Computed values

We ran PET-OMat-S (machine-learned potential) on BAl3N4 (P-43m) and found that its V/N is 9.4 Å³/atom.

When AlYO3 (Imma) is calculated with r2SCAN meta-GGA, the unit-cell edge length a is 5.202 Å, the cell length b is 7.412 Å, the c lattice constant is 5.243 Å, the calculated density is 5.385 g/cm3, the mean NN distance is 1.956 Å and the Y–neighbour distance averaged over the 5 closest atoms is 2.319 Å. In experiments on AlYO3 (orthorhombic, Pnma), the density is 5.35 g/cm³ (single crystal, undoped).

When the MoN (10-10) surface (P63/mmc) (12.4 Å thin film) is calculated with DFT (PBE), the work function Φ is 4.77 eV. In the lab, MoN (phase not stated) shows a work function of 5.33 eV (capacitor top electrode material).

When a Se_N center (site 1 of 3) in Zr4CN3 (P2/m) (1-in-12 replacement) is calculated with DFT (PBEsol), the density of states within about 0.4 eV of the Fermi energy is 0.267 states/eV per atom.

We ran DFT (PBEsol) on a (111)-oriented slab of FeNi3 (thickness ≈ 8 Å, Pd substituted for the outermost Ni) (remark: doubtful) and found that its theoretical bandgap energy is 0.00 eV.

We ran DFT (PBEsol) on the BeNaAs (11-20) surface (P63/mmc) (3.8 Å thin film) and found that its theoretical bandgap energy is 1.62 eV.

When a neutral V_Zr center in MoZrN2 (P-6m2) (32-atom cell, μi = μi(pure element)) is calculated with DFT-LDA (remark: doubtful: it includes the strain energy of another functional's geometry), the formation enthalpy is 4.70 eV.

We ran DFT (PBEsol) on the Ga2Ca (10-10) surface (P63/mmc) (11.5 Å thin film) (remark: doubtful: the cells may differ in a second way, such as a distortion that only some of them made, so their differences needn't come from the stated change) and found that its γ_surf is 1.29 J/m2.

When the TiSi (010) surface (Cmmm) (16.7 Å thin film) is calculated with DFT (PBE), the mean NN distance is 2.641 Å, the film thickness t from the outermost nuclear positions is 14.70 Å and the closest atom–atom distance is 2.640 Å.

We ran MS2 on SnPb2SiO6 (R-3) and found that its me* is 0.34 m_e.

We ran DFT-LDA on the (010) surface of BiSbSTe2 (Pm) (6.3 Å film) and found that its electron affinity χ is 4.94 eV.

When orthorhombic WP is calculated with r²SCAN+rVV10, the density of states within about 0.2 eV of the Fermi energy is 0.368 states/eV per atom.

We ran r2SCAN meta-GGA on Bi2CaO6 (Pmn21) and found that its formation energy is -1.37 eV atom⁻¹.

When the (11-20) surface of InGa2As2Sb (P3m1) (4.2 Å film) is calculated with DFT (PBEsol), the electron affinity χ is 3.75 eV.

We ran DFT (PBEsol) on Zn4Cd8Se3S5Te4 (P1) and found that its S–neighbour distance averaged over the 4 closest atoms is 2.486 Å.

We ran r2SCAN meta-GGA on TiSiC2 (P3m1) and found that its unit-cell edge length a is 3.188 Å and its c lattice constant is 21.29 Å.

We ran r2SCAN meta-GGA on the Hf2CO (10-10) surface (R-3m) (5.6 Å thin film) and found that its density of states within about 0.2 eV of the Fermi energy is 0.400 states/eV per atom.

We ran revTPSS on a neutral V_Co center in spinel Cr2CoO4 (Fd-3m) (28-atom cell, μi = μi(pure element)) (remark: doubtful: it includes the strain energy of another functional's geometry) and found that its formation enthalpy is 1.46 eV.

We ran HSEsol on HfO2 (P42/nmc) and found that its theoretical bandgap energy is 6.11 eV. In the lab, HfO2 (monoclinic, P21/c) shows a band gap of 5.8 eV.

We ran DFT (PBEsol) on the Ga2TaScAs2 (110) surface (F222) (4.4 Å thin film) and found that its mean NN distance is 2.558 Å, its film thickness t from the outermost nuclear positions is 3.098 Å and its closest atom–atom distance is 2.485 Å.

We ran DFT (PBE) on a Ta_Nb center in Nb (Im-3m) (1-in-32 replacement) and found that its energy of substitution is -0.01 eV.

When a Sb_Bi center (site 2 of 2) in GeBi2Te4 (R3m) (1-in-8 replacement) is calculated with rev-vdW-DF2, the energy of substitution is 0.23 eV.

We ran DFT-LDA on the wurtzite InSb (11-20) surface (7.0 Å thin film) and found that its electron affinity χ is 4.39 eV. As measured, InSb (F-43m) has an electron affinity of 4.59 eV.

When a (11-20)-oriented slab of LaSr (approximately 12 Å thick) is calculated with DFT (PBEsol), the unit-cell edge length a is 6.439 Å, the cell length b is 6.673 Å, the mean NN distance is 3.532 Å and the separation of the outermost nuclei along the surface normal is 10.45 Å.